According to PBEsol, K2PbTa2O7 (space group I4/mmm) has a calculated energy band gap of 2.1 eV.
According to PET-OMat-S (machine-learned potential), Hf3Rh2PdAl3 (space group P-62m) (-2% isotropic strain within the (0001) plane) has a V/N of 17 Å³/atom.
At the PBEsol level, Cr6GaP (space group Pm-3) shows a formation energy per atom of -0.3 eV/atom.
At the r²SCAN level, Hf3Fe (space group Cmcm) (+3% (001) biaxial strain, out-of-plane dimension fixed) shows a mean nearest-neighbour distance of 2.592 Å, a shortest Hf–neighbor distance in the first coordination shell of 2.577 Å and a maximum first-shell bond length around hafnium of 2.637 Å.
According to Stillinger-Weber (force field), Cd5Hg2Se2Te5 (space group R3m) has a second-order elastic constant C44 of 18.09 GPa, a Poisson's ratio (Hill) of 0.307, a longitudinal wave velocity of the polycrystalline aggregate of 3.324 km/s, a S-wave velocity of the polycrystalline material of 1.754 km/s and a ΘD (elastic) of 183.7 K.
According to PET-OMat-S+D3(BJ) (machine-learned potential), ordered Mg0.4Hg0.2Zn0.4Se (space group I-4m2) has a bulk modulus B of 54 GPa.
According to TM, Ni3In2Te2 (space group C2/m) (+0.5% biaxial strain in the (100) plane) has an electronic DOS in a window of about ±0.2 eV centered on the Fermi energy of 0.488 states/eV per atom.
Measurements on C5H10N2O6 (P21) find a volume of 9.01 Å³/atom (80 K, diffraction). According to HSE06+D3(BJ), C5H10N2O6 (space group P2_1) has a V/N of 9 Å³/atom.
According to PET-OMAD-S (machine-learned potential), Ru4Nb3C6 (space group R-3m) has a Voigt–Reuss–Hill shear modulus of 34.20 GPa, an isotropic Young's modulus in the Voigt–Reuss–Hill (VRH) scheme of 98.43 GPa, a second-order elastic constant C11 of 401.6 GPa, a second-order elastic constant C12 of 197.8 GPa, a second-order elastic constant C13 of 220.3 GPa and a second-order elastic constant C33 of 341.5 GPa.
According to PBEsol, D022 titanium trialuminide (space group I4/mmm) (remark: without LO-TO splitting) has a top zone-centre optical mode of 349 1/cm.
According to LDA, FeNi3B4 (space group Pmm2) has a V/N of 8 Å³/atom.
At the r²SCAN level, BaNiGe2 (space group Cmcm) shows an electronic DOS in a window of about ±0.2 eV centered on the Fermi energy of 0.601 states/eV per atom, a Voigt–Reuss–Hill shear modulus of 35.98 GPa, an isotropic Young's modulus in the Voigt–Reuss–Hill (VRH) scheme of 91.90 GPa, a Poisson's ratio (Hill) of 0.277, a longitudinal wave velocity of the polycrystalline aggregate of 4.233 km/s and a S-wave velocity of the polycrystalline material of 2.351 km/s.
At the PBEsol level, Zn4O3Te (space group I-42m) shows a Voigt–Reuss–Hill shear modulus of 29.58 GPa, an isotropic Young's modulus in the Voigt–Reuss–Hill (VRH) scheme of 81.04 GPa, a second-order elastic constant C11 of 146.5 GPa, a second-order elastic constant C12 of 96.35 GPa, a second-order elastic constant C13 of 93.52 GPa and a second-order elastic constant C33 of 103.0 GPa.
According to EAM (force field), Co3Pt2PdNi6 (space group Pmm2) has a V/N of 12 Å³/atom.
At the HSE06 level, BaSrSe2O8 (space group P-3m1) shows a calculated energy band gap of 6.0 eV.
At the PBEsol level, Co2CuAl (space group P4/mmm) shows a lattice constant a of 3.574 Å, a c of 3.491 Å, a calculated density of 7.759 g cm⁻³ and a mean nearest-neighbour distance of 2.498 Å.